Q: What does DFT-r2SCAN give for GaAlBi2ScN5 (Cm)?
A: The calculated energy band gap is 0.2 eV.

Q: What does r²SCAN+D3(BJ) give for CdAg2SiS2Se2 (C2) (uniaxial strain ε = -1.6% along [010])?
A: The reciprocal of the direction-averaged inverse hole effective mass is 1.027 mₑ.

Q: What does EAM (force field) give for Co3CuAl2 (P3m1) (remark: doubtful: it relaxed to a cell whose proportions differ from the given one's by over 8%)?
A: The bulk modulus B is 89 GPa.

Task: estimate the WC result for Cu3Au-type Ir3Ti (2 GPa).
Answer: mean atomic volume 14 Å³/atom
Experimentally, Ir3Ti (Pm-3m) at ambient pressure has a volume of 14.36 Å³/atom (diffraction).

Task: estimate the DFT-r2SCAN result for CuTa2 (Fmmm).
Answer: DOS within ~0.2 eV of EF 0.709 states/eV per atom and mean magnitude of the group velocity on the Fermi surface 4.862 10⁵ m/s

Task: estimate the r²SCAN+D3(BJ) result for C20H10N2 (P-1).
Answer: lowest zone-center optical phonon frequency (negative if imaginary) 36.54 cm-1

Q: What does DFT-HSE06 give for CdSnCu2O4 (Pmm2) (remark: doubtful)?
A: The calculated lowest direct bandgap is 0.996 eV and the maximum local spin moment is 0.686 Bohr magnetons.

Q: What does r²SCAN+D3(BJ) give for NbS2 (P-6m2)?
A: The mean atomic volume is 19 Å³/atom.